DFT results

CoCu (P-6m2, no. 187) (under biaxial strain of +2.25% in the (10-10) plane) was studied in MACE-MPA-0 (machine-learned potential), where its volume equals 11.7 Å³/atom.

W3MoO12 (Pmm2, no. 25) (under biaxial strain of +1.6% in the (001) plane) was studied in r2SCAN, where its volume equals 14.2 Å³/atom.

YMn3Nb3Ge6 (P6mm, no. 183) was studied in MACE-MPA-0 (machine-learned potential), where its volume equals 17.3 Å³/atom.

La2MgIn9 (P-3m1, no. 164) (under biaxial strain of -3% in the (0001) plane) was studied in r2SCAN, where its volume equals 25.2 Å³/atom.

Within PBE, MoWO6 (P4mm) is found to have a volume of 14.4 Å³/atom.

Zr2WSiO8 (R3m) (+1.5% uniaxial strain along [0001]) was studied in r2SCAN, where its volume equals 26.0 Å³/atom.

Within PBE, RuAl2 (I4/mmm, no. 139) (-1% strain applied along the [100] axis) is found to have a volume of 14.0 Å³/atom.

cubic PbHfO3 (Pm-3m, no. 221) was studied in PBE, where its volume equals 14.2 Å³/atom. Experiment gives PbHfO3 (Pbam) a volume of 14.10 Å³/atom (100 K, diffraction).

Sr2HfZrO6 (P21/c, no. 14) was studied in PBE, where its volume equals 14.0 Å³/atom.

Within CHGNet 0.3.0 (machine-learned potential), LuRh3B2 (P6/mmm, no. 191) is found to have a volume of 13.1 Å³/atom.

Within PBE+U, Sn2VO4 (P42/mbc, no. 135) is found to have a volume of 15.7 Å³/atom.

Within EAM (force field), Fe2Mo (P63/mmc) (-1% uniaxial strain along [11-20]) is found to have a volume of 13.1 Å³/atom.